First-principles data

According to DFT-r2SCAN, Sc11Ga20RuO48 (F222) (remark: the magnetic order is undecided) has a largest atomic moment of 3.43 μB, a magnetisation of 0.07 T and a lead of parallel spins over the best other order of 0.0 meV per magnetic atom.

According to a search for surface states (r2SCAN), tetragonal Ga2BeS4 (I-4) (face: (1 0 2)) has a calculated part of the gap that surface states fill of 1.17 eV, a calculated reach of filled surface states into the gap of 0.76 eV and a calculated reach of empty surface states into the gap of 0.41 eV.

At the DFT-HSE06 level, rhombohedral WBi6O12 (R-3) shows a calculated least direct gap of 3.62 eV.

At the r2SCAN+rVV10 level, tetragonal ZnCdTe2 (I-42d) shows a bulk modulus of 47 GPa.

At the DD-r2SCANH with spin-orbit coupling level, monoclinic AsIO5 (Cc) shows an excess of the least direct gap over the band gap by DD-r2SCANH of 0.05 eV.

According to the study of doping limits (r2SCAN, against HSE06's band edges), Ca2ZrTiSi2O10 (P-1) has a n-type doping limit below the conduction-band bottom of 0.02 eV.

According to DFT-r2SCAN, the (100) surface of SmBi3O6 (Pa-3) has a surface energy of 0.36 J/m².

According to DFT-r2SCAN, the (112) surface of tetragonal Pt2Pd2Sr2P3 (I-4m2) has a work function of 3.91 eV.

At the DFT-r2SCAN level, Sr7CaRu8F48 (P-1) shows a density of 4.84 g/cm³, an energy above competing phases of 8 meV/atom and a cohesive energy of 4.54 eV/atom.

According to DFT-r2SCAN, monoclinic FeCa2N2 (C2/m) has a net moment of 0.00 μB per atom.

At the an estimate of Ce³⁺'s light (r2SCAN+U ΔSCF and a learned potential's force constants) level, orthorhombic MgLa2O2Se2 (Ibam) shows an estimated Stokes shift of Ce³⁺ of 0.43 eV and an estimated width of each of Ce³⁺'s two emission bands at 300 K of 267 meV.

At the r2SCAN+rVV10 level, monoclinic CdC6H9N9·3H2O (Cc) shows a bulk modulus of 26 GPa.

According to DFT-r2SCAN, orthorhombic Hf15AlN8 (Imm2) has a density of 12.86 g/cm³, an energy above competing phases of 149 meV/atom, a cohesive energy of 6.97 eV/atom and a states at Fermi level of 0.39 per eV per atom.

At the r2SCAN, against HSE06's band edges level, interstitial Ga in CdZnGe2P4 (I-4) shows a defect's donor level, below the conduction-band bottom of 0.21 eV, a defect's acceptor level, above the valence-band top of 1.64 eV and a defect's deepest level, from the nearer band edge of 0.65 eV.

According to r2SCAN+rVV10, Rh2CuSn2 (Pmma) has an energy of formation of -0.37 eV per atom.

According to DFT-r2SCAN, MgGeTeO6 (P321) has a volume of 10.5 Å³ per atom.

According to DFT-r2SCAN, the (131) surface of orthorhombic Ti2HfGe (Cmcm) (slab: large) has an adsorption energy of H by r2SCAN of -1.25 eV.

At the DFT-HSE06 level, monoclinic AuAsO4 (C2/c) shows a calculated least direct gap of 3.77 eV and a calculated band gap with spin-orbit coupling of 3.74 eV.

According to r2SCAN+rVV10, Rb3OI (P63/mmc) has a net moment of 0.00 μB per atom.

According to DFT-r2SCAN, monoclinic Ti6C5 (C2/m) has an energy of formation of -0.98 eV per atom.

At the DFT-r2SCAN level, the (1-10) surface of La8Sc7SbO24 (P-1) shows a surface energy of 1.03 J/m².

According to DFT-HSE06, orthorhombic InScN2 (Pmc21) has a complexity factor of the electrons in HSE06 of 1, an electron mass in HSE06, in the lightest direction of 0.24 mₑ, an electron mass in HSE06, in the heaviest direction of 0.44 mₑ, a least vertical distance from the electrons' band to the next, near its edge, in HSE06 of 1.91 eV, an assured complexity factor of the electrons in HSE06 of 1 and an assured density-of-states mass of the electrons in HSE06 of 0.35 mₑ.

According to DFT-r2SCAN, tetragonal LaBa4O4N (I4) has a calculated band gap of 1.16 eV.

At the DFT-r2SCAN level, orthorhombic AlInN2 (Pmc21) shows a flatness of the equilibrium shape of 1.03, a mean surface energy of the equilibrium shape of 1.973 J/m² and a formation energy of a 5 nm particle of -0.618 eV per atom.

According to DFT-r2SCAN, the (111) surface of tetragonal Ni6TiGe (P4/mmm) (no spin) has a surface energy of 2.39 J/m².

At the DFT-r2SCAN level, the (11-23) surface of ilmenite-type AgSbO3 shows an ionization potential of 6.34 eV.

At the r2SCAN+rVV10 level, antiperovskite Ca3SnO (Pm-3m) (no spin) shows a volume of 22.1 Å³ per atom. Measurements on Ca3SnO (Pm-3m) find a volume of 22.59 Å³/atom (diffraction).

At the BEEF-vdW level, Pt3Ag2 (R-3m) shows a density of 15.91 g/cm³, an energy above competing phases of 20 meV/atom and a states at Fermi level of 0.87 per eV per atom.

At the r2SCAN, against HSE06's band edges level, Cu on Mg's site in MgB7 (Imma) shows a defect's donor level, below the conduction-band bottom of 1.56 eV, a defect's acceptor level, above the valence-band top of 0.98 eV, a defect's deepest level, from the nearer band edge of 0.98 eV, a peak of the defect's emission of 0.89 eV and a defect's classical barrier to capture of 0.67 eV.

At the DFT-r2SCAN level, triclinic Al7GaY8O24 (P-1) shows a volume of 10.3 Å³ per atom.

According to DFT-r2SCAN, K2PtIn (R3m) has a shear modulus of 3 GPa and a Young's modulus of 8 GPa.

According to r2SCAN+rVV10, Cu8Ge (I4/mmm) has a shear modulus of 50 GPa and a Young's modulus of 137 GPa.